{"compound": "1T-TiTe2", "space_group": "P-3m1", "measured": "volume 26.76 Å³/atom (diffraction)", "method": "rVV10", "cell volume per atom [Å³/atom]": 27.9}